{"compound": "PbRuPAs", "space_group": "P3m1", "method": "r2SCAN", "unit-cell edge length a [Å]": 3.653, "unit cell dimension c [Å]": 8.419, "mass density [g/cm³]": 7.070, "mean nearest-neighbour distance [Å]": 2.419}
{"compound": "MnNiAsBr", "space_group": "No. 156", "system": "4 GPa", "method": "PBEsol", "unit-cell edge length a [Å]": 3.492, "unit cell dimension c [Å]": 6.044, "mass density [g/cm³]": 6.985, "mean nearest-neighbour distance [Å]": 2.437, "shortest Ni–X distance (X in the first shell) [Å]": 2.330, "longest Ni bond length in the first coordination shell [Å]": 2.692}
{"compound": "NbVO₅", "space_group": "No. 62", "system": "biaxial ε∥ = +3.6%, (001) plane", "method": "PBEsol", "unit-cell edge length a [Å]": 12.33, "lattice parameter b [Å]": 5.752, "unit cell dimension c [Å]": 6.675, "mass density [g/cm³]": 3.142, "mean nearest-neighbour distance [Å]": 1.774, "shortest V–X distance (X in the first shell) [Å]": 1.698}
{"compound": "open-framework Si (Si24)", "system": "8 GPa", "measured": "Si (Cmcm): a = 3.815, b = 10.684, c = 12.628 Å (single crystal, 100 K, single-crystal X-ray diffraction, on the paper's own axes); Si (Si24, Cmcm) at ambient pressure: density 2.163 g/cm³", "method": "PBE", "unit-cell edge length a [Å]": 3.737, "lattice parameter b [Å]": 10.53, "unit cell dimension c [Å]": 12.31, "mass density [g/cm³]": 2.312, "mean nearest-neighbour distance [Å]": 2.285, "shortest Si–X distance (X in the first shell) [Å]": 2.279}